First-principles data

formula & space group & system & functional & remark & result & experiment \\
\hline
TiTaGe & P4/nmm & - & hybrid DFT (HSE06) & - & theoretical VBM–CBM gap 0.00 eV & - \\
theta-TaN & P-6m2 & - & optB88-vdW & - & theoretical VBM–CBM gap 0.00 eV & TaN (ε, hexagonal, P-62m): band gap 0 eV (a metal, no gap) \\
rhombohedral lithium cadmium lead bromide (Li2CdPbBr6) & #146 & - & HISS & - & theoretical lowest direct bandgap 4.508 eV & - \\
monoclinic Hg2Na2TeSe & #12 & - & DSH+SOC & - & theoretical VBM–CBM gap 1.95 eV & - \\
MgPtRhIn & F-43m & - & DFT-PBEsol & - & volume per atom 15.9 Å3/atom & - \\
tetragonal Al3BN2P2 & #115 & - & hybrid DFT (HSE06) & doubtful: it includes the strain energy of another functional's geometry & formation energy -0.84 eV atom⁻¹ & - \\
orthorhombic Pb5SnSiO8 & #44 & - & DFT-PBEsol & - & formation energy -1.50 eV atom⁻¹ & - \\
α-MgH2 & - & - & DFT (LDA) & - & volume per atom 9.7 Å3/atom & volume 10.27 Å³/atom (diffraction) \\
SrZn2P2 & I4/mmm & - & PET-OMat-S (machine-learned potential) & - & K_0 55 GPa & - \\
trigonal Mg4SSeTe2 & #156 & - & DFT-PBEsol & without LO-TO splitting & highest optical phonon frequency at Γ 359 cm^-1 & - \\
HfZrPd2Cu2Al2 & P-4m2 & - & PET-OMAD-S (machine-learned potential) & - & K_0 143 GPa & - \\
orthorhombic manganese nickel oxide (MnNiO2) & #65 & at p = 4 GPa & SevenNet-0 (machine-learned potential) & - & volume per atom 10.2 Å3/atom & - \\